We ran DFT (r2SCAN) on BaMg2(PO4)2 in P-3 and found that its atomic volume is 15.3 Å^3/atom. When hexagonal Ni$_3$HfB$_2$ in P6/mmm, No. 191 is calculated with DFT (r2SCAN), the atomic volume is 10.3 Å^3/atom. When tetragonal strontium cobaltate in P4$_2$/mnm, No. 136 is calculated with r2SCAN+U, the ΔE$_f$ is -1.89 eV per atom. We ran hybrid DFT (HSE06) on cubic cesium hexachloropalladate in Fm-3m, No. 225 and found that its calculated E$_g$^dir is 2.50 eV. When open-framework elemental silicon (Si24) is calculated with LAK, the net magnetization is 0.00 Bohr magnetons per atom. We ran rev-vdW-DF2 on tetragonal magnesium chloride fluoride in P4/nmm, No. 129 and found that its ΔE$_f$ is -2.70 eV per atom. When orthorhombic PdK$_2$Br$_2$F$_2$ in Cmmm, No. 65 is calculated with r2SCAN+rVV10, the ΔE$_f$ is -1.84 eV per atom. We ran hybrid DFT (HSE06) on tetragonal Au$_2$Li$_8$S$_5$ in I4/m, No. 87 and found that its calculated E$_{gap}$ is 2.67 eV. When tetragonal Ir$_5$OsBaP$_2$ in P4/mmm, No. 123 is calculated with DFT (r2SCAN), the ΔE$_f$ is -0.52 eV per atom. When CsInO2 in I-42d is calculated with DFT (PBE), the ΔE$_f$ is -1.46 eV per atom. We ran DFT (r2SCAN) on orthorhombic Rh$_3$LaGe$_2$ in Imma, No. 74 and found that its atomic volume is 17.4 Å^3/atom. Experimentally, IrBa2O4 (I4/mmm) has a band gap of 0.11 eV (film, 295 K, optical absorption edge). We ran DFT (r2SCAN) on tetragonal IrBa$_2$O$_4$ in I4/mmm, No. 139 and found that its calculated E$_{gap}$ is 0.00 eV.